PBEsol+U+V (U and V by linear response) predicts that CoHfF6 (P-1) has a maximum local magnetic moment (PBEsol+U+V) of 2.65 Bohr magnetons. r2SCAN+rVV10 predicts that LiAu2I3 (C2/m) has a cell volume per atom of 32.7 Å3/atom. r2SCAN predicts that NaCaReC2 (Pnma) has a ΔH_f of 0.24 eV/atom. r2SCAN predicts that SrCa(CO3)2 (R-3) has a calculated electronic band gap of 5.72 eV. r2SCAN predicts that Lu4Ga2O (I4/mmm) has a density ρ of 9.61 g/cm3, a crystal binding energy relative to isolated atoms of 4.95 eV/atom and an electronic density of states at the Fermi level N(E_F) of 0.167 per eV per atom. r2SCAN predicts that K2ZnI4 (P21) has a density ρ of 3.55 g/cm3, a decomposition energy ΔE_d (compound minus competing phases) of 13 meV per atom and a crystal binding energy relative to isolated atoms of 2.45 eV/atom. r2SCAN+rVV10 gives Na2Sn(OH)6 (R-3) an E_exfol of 30.5 meV/Å². r2SCAN linear response, mean field gives BaCoS2 (I-42d) a mean-field Néel temperature T_N from linear-response theory of 338 K. PBE gives AgYS2 (R-3m) a density ρ of 3.97 g/cm3, a decomposition energy ΔE_d (compound minus competing phases) of 12 meV per atom and a crystal binding energy relative to isolated atoms of 4.55 eV/atom. r2SCAN+U gives NiCrO3 (R3c) a cell volume per atom of 9.4 Å3/atom. PBE predicts that K2SrSn4 (Cmcm) has a cell volume per atom of 45.9 Å3/atom. r2SCAN+U predicts that Na2CuFeO4 (P42/m) has a density ρ of 3.62 g/cm3 and a decomposition energy ΔE_d (compound minus competing phases) of 141 meV per atom. r2SCAN+U gives K2CoPdF6 (P21/c) a density ρ of 4.13 g/cm3 and a decomposition energy ΔE_d (compound minus competing phases) of 6 meV per atom. PBE predicts that Nb4MoOs3 (Im-3m) has a density ρ of 13.22 g/cm3, a crystal binding energy relative to isolated atoms of 7.64 eV/atom and an electronic density of states at the Fermi level N(E_F) of 0.86 per eV per atom. r2SCAN+U gives 6H-SrMnO3 (P63/mmc) a cell volume per atom of 11.4 Å3/atom. PBE gives Sr3Fe2O5Br2 (I4/mmm) a cell volume per atom of 18.3 Å3/atom. Experiment gives it a volume of 16.56 Å³/atom (diffraction).